At the DFT-PBE level, Mn in I4/mmm shows a total magnetic moment per atom of 0.00 μ_B/atom.
At the SCC-DFTB (tight binding) level, hcp Ag in P63/mmc (+0.75% biaxial strain in the (0001) plane) shows a near-Fermi-level density of states (DOS, window half-width ≈ 0.2 eV) of 0.354 states/eV per atom, an average band velocity magnitude at E<sub>F</sub> of 11.15 10⁵ m/s, an elastic strain energy of 0.856 meV per atom and a mean in-plane normal stress in the tension-positive convention of 0.971 GPa.
According to DFT-PBEsol, tetragonal InGaTe<sub>2</sub> in I4/mcm (+0.8% uniaxial strain along [001]) has a lowest zone-centre optic mode frequency (negative when imaginary) of -43.37 cm⁻¹.
At the DFT-PBEsol level, monoclinic PdPt<sub>3</sub>Ni<sub>4</sub>Si<sub>8</sub> in Pm (at 10 GPa) shows a lattice parameter a of 7.751 angstrom, a length of lattice vector b of 3.406 angstrom, a c-axis lattice parameter of 7.753 angstrom, a density ρ of 9.369 g cm⁻³, an average distance from each atom to its closest neighbor of 2.301 angstrom and a minimum first-shell coordination distance d<sub>min</sub> of Si of 2.230 angstrom.
According to DFT-PBE, orthorhombic ruthenium tetraboride in Pnnm (+2.4% uniaxial strain along [100]) has a volume per atom of 8.3 Å3/atom.
At the DFT (r2SCAN) level, HfNb2TiO8 in Pm shows a volume per atom of 11.6 Å3/atom.
At the DFT-PBEsol level, orthorhombic dicesium trisulfide in Cmc2<sub>1</sub> (+1% biaxial strain in the (010) plane) shows a volume per atom of 33.2 Å3/atom. Measurements on unstrained Cs2S3 (Cmc21) find a volume of 34.21 Å³/atom (diffraction).
According to DFT (r2SCAN), hexagonal SrAlSi in P-6m2 has a calculated energy gap of 0.00 eV. In experiments on SrAlSi (phase not stated), the band gap is 0 eV (a metal, no gap).
According to DFT (r2SCAN), orthorhombic BaSrHfTiO<sub>6</sub> in Pmm2 (remark: doubtful: it includes the strain energy of another functional's geometry) has a formation energy per atom of -3.59 eV per atom.
At the DFT-PBEsol level, 2H-carborundum (started as wurtzite) shows a volume per atom of 10.4 Å3/atom. Experimentally, it has a volume of 10.34 Å³/atom (diffraction).
According to WC, Al2PAs in F-43m (remark: doubtful: it includes the strain energy of another functional's geometry) has a formation energy per atom of -0.53 eV per atom.
According to DFT-PBE, rock-salt AgCl in Fm-3m (started as rocksalt) has a mean electronic dielectric constant ε<sub>∞</sub> of 4.947, a direction-averaged n(0) of 2.224 and an optical birefringence (extraordinary minus ordinary) of 0.000. Experiment gives it an electronic permittivity of 4.01 (NaCl type) and a refractive index of 2 (rounded).
According to DFT (LDA), rocksalt scandium(III) nitride in Fm-3m (remark: without LO-TO splitting) has a top zone-centre optical mode of 315 cm⁻¹. Experimentally, ScN (Fm-3m) has a highest zone-centre phonon of 340.7 cm⁻¹ (film, spectroscopic ellipsometry).
According to DFT-PBEsol, a sheet of Sb<sub>4</sub>S<sub>3</sub>Te<sub>3</sub> (remark: doubtful) has a vacuum work function of 4.96 eV.
At the SevenNet-0 (machine-learned potential) level, trigonal Hf<sub>2</sub>TiCN<sub>2</sub> in P-3m1 (remark: without LO-TO splitting) shows a top zone-centre optical mode of 601 cm⁻¹.
At the DFT-PBE level, orthorhombic NbMoO<sub>5</sub> in Amm2 (at 8 GPa) shows a total magnetic moment per atom of 0.09 μ_B/atom.